Calculated properties

* Ag₂SCl₆ [C2/m]: DFT (r2SCAN) cell volume per atom 23.1 Å³/atom
* Sc2RuCd2 [I4/mmm]: hybrid DFT (HSE06) cell volume per atom 19.9 Å³/atom
* Cu3Au-type Ir₃Nb: SCAN cell volume per atom 14.4 Å³/atom [measured: volume = 14.72 Å³/atom (diffraction)]
* Sn₄NiIr [R-3m]: BEEF-vdW cell volume per atom 21.9 Å³/atom
* ScInCu₂O₄ [P2/m]: DFT (r2SCAN) cell volume per atom 13.3 Å³/atom
* Pt₅Ge [C2/m]: MACE-MPA-0 (machine-learned potential) cell volume per atom 15.7 Å³/atom
* PdGe2 [Pnnm]: SG4 cell volume per atom 17.1 Å³/atom
* In₂CuPSe₂ [I-4m2], pressurized to 2 GPa: PET-OMAD-S (machine-learned potential) cell volume per atom 23.8 Å³/atom
* La2GaSbTe6 [Cm]: vdW-DF3-opt2 (remark: doubtful: this method may have relaxed the cell to another structure than the given one) cell volume per atom 35.7 Å³/atom
* CrTa₅ [P4/mmm]: DFT (PBEsol) cell volume per atom 16.6 Å³/atom
* BaB₂ZrO₆ [R-3]: r²SCANh cell volume per atom 13.1 Å³/atom [measured: BaB2ZrO6 (R3c): volume = 13.07 Å³/atom (diffraction)]
* RuTe₂ [Pa-3], pressurized to 3 GPa: DFT (LDA) cell volume per atom 20.9 Å³/atom [measured: RuTe2 (Pa-3) at ambient pressure: volume = 21.75 Å³/atom (diffraction)]
* NiTaSi [P-6m2]: DFT (r2SCAN) cell volume per atom 13.4 Å³/atom
* CsZn4BiAs2 [P4/mmm], -2% uniaxial strain along [001]: PET-OMat-S (machine-learned potential) cell volume per atom 26.0 Å³/atom
* Pb₂SeS [P4mm]: DFT (LDA) cell volume per atom 26.2 Å³/atom
* alpha-Ga2O3 [R-3c], +3% uniaxial strain along [1-100]: PET-OMat-S (machine-learned potential) cell volume per atom 10.2 Å³/atom [measured: unstrained Ga2O3 (C2/m): volume = 10.44 Å³/atom (273 K, diffraction)]
* Mg₃CdSeTe₃ [R3m], pressurized to 2 GPa: revPBE0 cell volume per atom 31.5 Å³/atom
* TiClI₃ [P6₃mc], pressurized to 1.5 GPa: DFT (LDA) cell volume per atom 33.0 Å³/atom
* L12 SnPt₃: hybrid DFT (HSE06) cell volume per atom 16.2 Å³/atom [measured: volume = 16.00 Å³/atom (diffraction)]
* ZnCuYCa [F-43m]: WC cell volume per atom 21.0 Å³/atom
* CuInYMg [F-43m]: LAK cell volume per atom 22.1 Å³/atom
* AgInCl4 [I-4]: hybrid DFT (HSE06) (remark: doubtful: it relaxed to a cell whose proportions differ from the given one's by over 8%) cell volume per atom 35.8 Å³/atom
* Pd₂Rb₄AsP₃ [Pm]: rev-vdW-DF2 cell volume per atom 29.1 Å³/atom
* VScO₄ [Cmcm]: TM cell volume per atom 13.0 Å³/atom [measured: VScO4 (I41/amd): volume = 11.79 Å³/atom (296 K, diffraction)]